First-principles data

crystal  symmetry  system  experiment  theory  volume per atom [Å3/atom]
rock-salt BeSe  -  -  -  GFN1-xTB (tight binding)  15.0
NaBiSe2  R3m  -  -  GGA-PBEsol  33.5
Zn8S5Se3  P3m1  +2% biaxial strain in the (0001) plane  -  r²SCAN  21.3
Li2CuSb  F-43m  -  -  r2SCAN+D4  15.4
Co4N  Pm-3m, no. 221  -  -  PET-OMat-S (machine-learned potential)  10.3
α-TiNBr  Pmmn  -4.5% uniaxial strain along [001]  unstrained TiNBr (Pmmn): volume 18.26 Å³/atom (diffraction)  MACE-MPA-0+D3(BJ) (machine-learned potential)  17.4
zinc-blende AlAs  F-43m  -0.75% uniaxial strain along [111]  unstrained AlAs (F-43m): volume 22.67 Å³/atom (diffraction)  MACE-MPA-0 (machine-learned potential)  23.3
In2NAs  R3m, no. 160  biaxially strained by +1.5% in the (11-20) plane  -  GGA-PBE  22.7